crystal  symmetry  system  functional  remark  result  lab value
C₅H₈S₃  C2/c  -  r2SCAN+D3(BJ)  -  m_e* 2.57 mₑ  -
Ag-Au-Ni-Sn compound AgAuNiSn  P3m1  -  r²SCAN  -  a-axis lattice constant 3.173 Å; lattice parameter c 8.089 Å; mass density 11.36 g/cc; mean nearest-neighbour (NN) spacing 2.640 Å; d_min(Sn–first shell) 2.519 Å; d_max from Sn to its first coordination shell 2.519 Å  -
hafnium hydride HfH₄  C2/c  2 GPa  WC  -  theoretical bandgap 0.00 eV  -
C16H4Cl4N4  P-1  at 0.5 GPa  r2SCAN+D3(BJ)  -  volume 12.0 Å³ per atom  C16H4Cl4N4 (P-1) at ambient pressure: volume = 12.89 Å³/atom (296 K, diffraction)
CO2  P42/mnm  at 1 GPa  revTPSS  doubtful  reciprocal of the direction-averaged inverse hole effective mass 3.043 mₑ  -
praseodymium nickel germanide PrNiGe  P6₃/mmc  -  PET-OMat-S (machine-learned potential)  doubtful: it relaxed to a cell whose proportions differ from the given one's by over 8%  shear modulus (VRH average) 27.33 GPa; Hill-averaged Young's modulus 74.14 GPa; stiffness matrix element C11 136.4 GPa; stiffness matrix element C12 93.44 GPa; stiffness matrix element C13 60.67 GPa; stiffness matrix element C33 99.17 GPa  -
Y-Fe-Cd compound YFeCd₅  P4/mmm  -  r²SCAN  not the ground state  density of states within about 0.4 eV of the Fermi energy 0.622 states/eV per atom; largest local magnetic moment (spin contribution) 3.009 Bohr magnetons; Hill-averaged Poisson ratio 0.343; polycrystalline longitudinal elastic wave velocity v_l 3.492 km s⁻¹; v_t (polycrystal) 1.707 km s⁻¹; Debye temperature derived from elastic moduli 202.4 K  -
cadmium mercury zinc selenide Cd₄HgZnSe₆  P3m1  -  AM05  -  theoretical minimum direct band gap 0.207 eV  -